We ran PBEsol on GeSi5C5Sn (space group P3m1) (-0.8% biaxial strain in the (0001) plane) (remark: without LO-TO splitting) and found that its highest optical phonon frequency at Γ is 873 cm-1.
We ran LAK on Nb2CuC (space group R-3m) (on the lattice of Nb2AuC) and found that its DOS near EF (about ±0.2 eV) is 0.591 states/eV per atom and its mean Fermi velocity ⟨vF⟩ is 4.006 10⁵ m/s.
We ran LDA on tetragonal SrPdGe3 (space group #107) and found that its average volume per atom is 19.8 Å³/atom.
We ran HSE06 on cubic TaNb6Pd (space group #200) and found that its ΔHf is -0.09 eV atom⁻¹.
We ran MS-PBEl on tetragonal dimanganese phosphide (Mn2P) (space group #140) ([001], [110] shear strain component = +1.2%) and found that its computed VBM–CBM gap is 0.00 eV. Measurements on unstrained Mn2P (P-62m) find a band gap of 0 eV (a metal, no gap).
When monoclinic ordered Mg0.5Zn0.5Cl (space group #12) is calculated with PBEsol (remark: doubtful: it relaxed to a cell whose proportions differ from the given one's by over 8%), the average volume per atom is 25.4 Å³/atom.
We ran PBEsol on rhombohedral Ba2SrB2O6 (space group #166) and found that its ne − no is -0.151.
When tetragonal TiIn3 (space group #139) is calculated with PET-MAD-S 1.6 (machine-learned potential), the ΔHf is -0.13 eV atom⁻¹.
We ran SevenNet-l3i5+D3(BJ) (machine-learned potential) on trigonal CaMg5P4 (space group #164) (remark: without LO-TO splitting) and found that its highest optical phonon frequency at Γ is 318 cm-1.
We ran PBEsol on tetragonal TaWSi2As2 (space group #99) and found that its lowest zone-center optical phonon frequency (negative if imaginary) is 114.2 cm-1.
When monoclinic CoNi3Pd2 (space group #10) is calculated with SevenNet-l3i5 (machine-learned potential), the Hill shear modulus is 53.30 GPa, the Young's modulus E in the Hill approximation is 147.1 GPa, the isotropic Poisson ratio (VRH) is 0.380, the aggregate compressional wave velocity VP is 5.275 km/s, the S-wave velocity of the polycrystalline material is 2.322 km/s and the Debye temperature derived from elastic moduli is 335.9 K.
We ran TM on tetragonal In3P2Bi (space group #119) and found that its computed VBM–CBM gap is 0.00 eV.
We ran PBEsol on rhombohedral germanium carbide (GeC) (space group #166) (under biaxial strain of -1% in the (0001) plane) and found that its strain-induced change in total energy is 3.610 meV/atom and its mean in-plane stress σ∥ (positive = tensile) is -4.700 GPa.
We ran WC on trigonal Sc3YAl2N6 (space group #164) (remark: doubtful: the gap is so narrow that the bands may be crossed or inverted) and found that its computed direct gap Eg,dir is 1.021 eV.
When ZnTe (space group R-3m) is calculated with rev-vdW-DF2, the lowest zone-center optical phonon frequency (negative if imaginary) is 25.21 cm-1, the average κL at 300 K is 3.728 W/mK, the phonon thermal conductivity perpendicular to the c-axis at 300 K is 5.139 W/mK and the orientation-averaged phonon thermal conductivity at 300 K for isotopically pure material is 3.785 W/mK. As measured, ZnTe (F-43m) has a thermal conductivity of 18 W/(m K) (300 K).
We ran PBEsol on ZnAlAsSe (space group R3m) (-1.5% biaxial strain in the (0001) plane) and found that its average volume per atom is 22.1 Å³/atom.
We ran PBEsol on MnFe2ZnN (space group P4/mmm) and found that its compression modulus is 229 GPa.
We ran PBEsol on BaSiO3 (space group R-3m) (+2.4% biaxial strain in the (11-20) plane, other dimensions held) and found that its strain-induced change in total energy is 14.99 meV/atom and its mean in-plane stress σ∥ (positive = tensile) is 8.050 GPa.
When Ga4PAs2Sb (space group I-4) (-1% uniaxial strain along [110]) is calculated with PBEsol, the average volume per atom is 23.2 Å³/atom.
When ScO2 (space group C2/m) is calculated with r2SCAN, the average volume per atom is 10.5 Å³/atom.
When Co4Ni2AlIn5 (space group I4/mmm) is calculated with LDA, the average volume per atom is 13.7 Å³/atom.
We ran r2SCAN on rhombohedral InAu2Sb (space group #166) (uniaxial strain ε = +0.8% along [1-100]) and found that its strain averaged over the two transverse directions is -0.373 %.
When Cu3Au-type Pt3Ge is calculated with vdW-DF-cx, the average volume per atom is 15.2 Å³/atom.
When orthorhombic Pt5Cu (space group #65) is calculated with MACE-MPA-0 (machine-learned potential), the compression modulus is 234 GPa.